Formula & Symmetry & experimental value & Method & Energy of formation [eV/atom] \\
\hline
Ba5Au(PO4)3 & P6_3/m & - & DFT (r2SCAN) & -2.96 \\
InP8N14 & Imm2 & - & hybrid DFT (HSE06) & -0.40 \\
Co3S4 & Fd-3m & formation enthalpy -360 kJ/mol (298 K, thermochemical tables) & DFT (r2SCAN) & -0.54 \\
LiCuFeSnS4 & I-4 & - & DFT (r2SCAN) & -0.70 \\